tetragonal Sn2GeSi (#115) was studied in vdW-DF2, where its bulk elastic modulus equals 35 GPa. TaNbC2 (P4/mmm) was studied in GGA-PBEsol, where its bulk elastic modulus equals 334 GPa. Within LDA, tetragonal Mn6IrNiN2 (#123) is found to have a bulk elastic modulus of 338 GPa. Within LDA, InP (P63/mmc) is found to have a bulk elastic modulus of 87 GPa. Experimentally, InP (cubic, F-43m) has a bulk modulus of 71 GPa. monoclinic CoPt3Ni2 (#10) was studied in PET-OMat-S (machine-learned potential), where its bulk elastic modulus equals 194 GPa. orthorhombic Ni5Si3 (#65) was studied in MACE-MPA-0 (machine-learned potential), where its bulk elastic modulus equals 183 GPa. tetragonal YSc2AlN4 (#139) was studied in GGA-PBEsol, where its bulk elastic modulus equals 201 GPa. fluorite cadmium fluoride (#225) was studied in LDA, where its bulk elastic modulus equals 130 GPa. Experiment gives it a bulk modulus of 106 GPa. Within PET-OMat-S (machine-learned potential), rhombohedral CoAg2Al (#166) is found to have a bulk elastic modulus of 112 GPa. trigonal HfSSe (#156) was studied in PBE+D3(BJ), where its bulk elastic modulus equals 38 GPa. Within PET-OMat-S (machine-learned potential), Ni2GeSi (Pmn21) is found to have a bulk elastic modulus of 148 GPa. tetragonal Al2PSb (#115) was studied in SevenNet-0 (machine-learned potential), where its bulk elastic modulus equals 68 GPa. monoclinic V3Mn3Pb2 (#6) was studied in MACE-MPA-0 (machine-learned potential), where its bulk elastic modulus equals 82 GPa. Within GFN1-xTB (tight binding), orthorhombic Pb3CdSeTe3 (#38) is found to have a bulk elastic modulus of 74 GPa. Within MACE-MPA-0 (machine-learned potential), KTlCl2 (P-3m1) (on the lattice of KTlBr2) is found to have a bulk elastic modulus of 15 GPa. Within LDA, CuInBr4 (P2/m) is found to have a bulk elastic modulus of 25 GPa. Within r²SCAN, α-tin is found to have a bulk elastic modulus of 44 GPa. In experiments on Sn (Fd-3m), the bulk modulus is 42.6 GPa (α (diamond cubic)). Within SevenNet-l3i5 (machine-learned potential), Mg2HgO3 (Immm) is found to have a bulk elastic modulus of 144 GPa. Within PET-MAD-S 1.6 (machine-learned potential), trigonal AlBP2 (#156) is found to have a bulk elastic modulus of 96 GPa. tetragonal TiMoC2 (#123) (in the TiZrC2 lattice) was studied in r²SCAN, where its bulk elastic modulus equals 161 GPa. RbLiTa2O6 (Pmm2) was studied in MACE-MPA-0 (machine-learned potential), where its bulk elastic modulus equals 124 GPa. TaC (F-43m) was studied in GGA-PBEsol, where its bulk elastic modulus equals 238 GPa. Measurements on TaC (Fm-3m) find a bulk modulus of 330 GPa (298 K, isothermal). nickel (Fmmm symmetry prior to relaxation) was studied in GGA-PBE, where its bulk elastic modulus equals 196 GPa. Experiment gives Ni (Fm-3m) a bulk modulus of 187.6 GPa (0 K). Within GGA-PBE, monoclinic GeSn5N8 (#6) is found to have a bulk elastic modulus of 83 GPa.